DFT results

When TaZrC2 (P4/mmm) is calculated with LAK (remark: doubtful), the density of states within about 0.4 eV of the Fermi level is 0.257 states/eV per atom.
When ordered Hf0.5Ti0.5N (P4/nmm) ((2,2) superlattice) is calculated with GGA-PBEsol, the density of states within about 0.4 eV of the Fermi level is 0.374 states/eV per atom, the shear modulus (Hill average) is 173.3 GPa, the Young's modulus (Hill average) is 430.0 GPa, the Poisson's ratio (Hill average) is 0.240, the longitudinal speed of sound in a polycrystal is 7.096 km/s and the transverse speed of sound in a polycrystal is 4.149 km/s.
When RuLu (Pm-3m) is calculated with GGA-PBEsol, the density of states within about 0.4 eV of the Fermi level is 0.994 states/eV per atom, the shear modulus (Hill average) is 59.65 GPa, the Young's modulus (Hill average) is 156.9 GPa, the elastic constant C11 is 238.4 GPa, the elastic constant C12 is 93.43 GPa and the elastic constant C44 is 52.35 GPa.
We ran rSCAN on ordered Ta0.5Nb0.5N (P-6m2) ((2,2) superlattice) and found that its density of states within about 0.4 eV of the Fermi level is 0.075 states/eV per atom.
When face-centered cubic lead is calculated with TPSS (remark: doubtful), the density of states within about 0.4 eV of the Fermi level is 0.483 states/eV per atom.
We ran PBE+D3(BJ) on Cd3SrO4 (Pm-3m) (remark: doubtful) and found that its density of states within about 0.4 eV of the Fermi level is 0.038 states/eV per atom.
We ran DFT-LDA on AlB2-type HfB2 (P6/mmm) and found that its density of states within about 0.4 eV of the Fermi level is 0.090 states/eV per atom.
We ran GGA-PBEsol on Sc4S3N (Pm-3m) and found that its density of states within about 0.4 eV of the Fermi level is 0.382 states/eV per atom and its highest zone-centre vibration of the computed cell is 398.8 cm⁻¹.
We ran WC on ordered Zr0.5Ti0.5C (P4/mmm) ((1,1) superlattice) and found that its density of states within about 0.4 eV of the Fermi level is 0.171 states/eV per atom.
We ran GGA-PBEsol on B2 RhBe and found that its density of states within about 0.4 eV of the Fermi level is 0.620 states/eV per atom, its shear modulus (Hill average) is 114.4 GPa, its Young's modulus (Hill average) is 294.3 GPa, its elastic constant C11 is 404.9 GPa, its elastic constant C12 is 141.2 GPa and its elastic constant C44 is 104.1 GPa.
When rock-salt titanium nitride is calculated with revPBE, the density of states within about 0.4 eV of the Fermi level is 0.406 states/eV per atom.
We ran GGA-PBE on rock-salt NbC (Fm-3m) and found that its density of states within about 0.4 eV of the Fermi level is 0.358 states/eV per atom.
When rock-salt titanium carbide is calculated with GGA-PBEsol, the density of states within about 0.4 eV of the Fermi level is 0.160 states/eV per atom, the shear modulus (Hill average) is 187.7 GPa, the Young's modulus (Hill average) is 456.9 GPa, the elastic constant C11 is 554.1 GPa, the elastic constant C12 is 126.5 GPa and the elastic constant C44 is 172.1 GPa. Experimentally, it has a shear modulus of 187 GPa (single-crystal shear modulus on the glide plane), a Young's modulus of 451 GPa (fcc), a C11 of 514.5 GPa, a C12 of 113 GPa (cubic, single crystal, 298 K) and a C44 of 175 GPa.
We ran GGA-PBEsol on Sr3LaBi2 (Immm) and found that its density of states within about 0.4 eV of the Fermi level is 0.815 states/eV per atom and its energy of mixing from Sr2Bi and La2Bi in the I4/mmm structure is 52.75 meV/atom.
When CoNiSi4 (P4/mmm) is calculated with GGA-PBE, the density of states within about 0.4 eV of the Fermi level is 0.226 states/eV per atom and the energy of mixing from CoSi2 and NiSi2 in the Fm-3m structure is -36.91 meV/atom.
When TaHfC2 (P4/mmm) is calculated with TPSS, the density of states within about 0.4 eV of the Fermi level is 0.255 states/eV per atom.
We ran GGA-PBEsol on hcp lithium (P63/mmc) and found that its density of states within about 0.4 eV of the Fermi level is 0.469 states/eV per atom, its Drude plasma energy (mean over directions) is 6.497 eV, its Drude plasma energy (in the basal plane) is 6.407 eV, its Drude plasma energy (along c) is 6.674 eV, its resistivity times mean free path, ρλ (mean over directions) is 9.664 10⁻¹⁶ Ω m² and its resistivity times mean free path, ρλ (in the basal plane) is 9.844 10⁻¹⁶ Ω m². When Li (Im-3m) is measured, the plasma energy is 6.4 eV (Drude fit to optical data) and the plasma energy is 6.4 eV (by fitting optical data).
When niobium (Nb) (Im-3m) is calculated with GGA-PBE, the density of states within about 0.4 eV of the Fermi level is 1.394 states/eV per atom.
When AuAlGa (F-43m) (1 + 1 superlattice) is calculated with PBE+D3(BJ), the density of states within about 0.4 eV of the Fermi level is 0.292 states/eV per atom, the Drude plasma energy (mean over directions) is 7.832 eV and the resistivity times mean free path, ρλ (mean over directions) is 10.05 10⁻¹⁶ Ω m².
When Al2RhIr (P4/mmm) is calculated with PW91 (remark: doubtful), the density of states within about 0.4 eV of the Fermi level is 0.273 states/eV per atom.
We ran PW91 on In (Im-3m) and found that its density of states within about 0.4 eV of the Fermi level is 0.492 states/eV per atom.
We ran revTPSS on Sr-122 (SrFe2As2) (Fmmm) and found that its density of states within about 0.4 eV of the Fermi level is 0.730 states/eV per atom.
When ordered YSe0.75S0.25 (Pm-3m) is calculated with GGA-PBEsol, the density of states within about 0.4 eV of the Fermi level is 0.449 states/eV per atom, the shear modulus (Hill average) is 37.48 GPa, the Young's modulus (Hill average) is 98.95 GPa, the highest zone-centre vibration of the computed cell is 243.8 cm⁻¹, the energy of mixing from YS and YSe in the Fm-3m structure is 17.95 meV/atom and the Poisson's ratio (Hill average) is 0.320.
We ran GGA-PBE on bcc sodium (starting from the I-43d structure) and found that its density of states within about 0.4 eV of the Fermi level is 0.463 states/eV per atom and its energy relative to the bcc structure is 0.02 meV/atom.
We ran DFT-LDA on strontium (Sr) (Im-3m) and found that its density of states within about 0.4 eV of the Fermi level is 1.170 states/eV per atom.
When Al4PtNi3 (Im-3m) is calculated with GGA-PBEsol, the density of states within about 0.4 eV of the Fermi level is 0.424 states/eV per atom, the shear modulus (Hill average) is 67.94 GPa, the Young's modulus (Hill average) is 180.9 GPa, the highest zone-centre vibration of the computed cell is 375.9 cm⁻¹, the energy of mixing from NiAl and PtAl in the Pm-3m structure is 16.83 meV/atom and the Poisson's ratio (Hill average) is 0.332.
When nickel antimony sulfide (NiSbS) (P213) is calculated with GGA-PBEsol, the density of states within about 0.4 eV of the Fermi level is 0.453 states/eV per atom, the shear modulus (Hill average) is 59.50 GPa, the Young's modulus (Hill average) is 152.2 GPa, the elastic constant C11 is 212.2 GPa, the elastic constant C12 is 66.04 GPa and the elastic constant C44 is 51.85 GPa.
We ran r²SCAN on rock-salt hafnium nitride (Fm-3m) and found that its density of states within about 0.4 eV of the Fermi level is 0.292 states/eV per atom, its Drude plasma energy (mean over directions) is 9.344 eV and its resistivity times mean free path, ρλ (mean over directions) is 6.581 10⁻¹⁶ Ω m². In the lab, HfN (Fm-3m) shows a plasma energy of 8.01 eV (film, 295 K, Drude-Lorentz fit to published optical spectra).
When pyrite-type SiP2 (Pa-3) is calculated with RPBE, the density of states within about 0.4 eV of the Fermi level is 0.125 states/eV per atom.
When B1 zirconium carbide is calculated with GGA-PBE, the density of states within about 0.4 eV of the Fermi level is 0.164 states/eV per atom.
We ran DFT-LDA on InZrN2 (P4/nmm) ((2,2) superlattice) and found that its density of states within about 0.4 eV of the Fermi level is 0.198 states/eV per atom.
When Ru3OsSi4 (Im-3m) is calculated with GGA-PBEsol, the density of states within about 0.4 eV of the Fermi level is 0.153 states/eV per atom, the shear modulus (Hill average) is 123.9 GPa, the Young's modulus (Hill average) is 324.9 GPa, the highest zone-centre vibration of the computed cell is 328.8 cm⁻¹, the energy of mixing from OsSi and RuSi in the Pm-3m structure is 2.297 meV/atom and the Poisson's ratio (Hill average) is 0.311.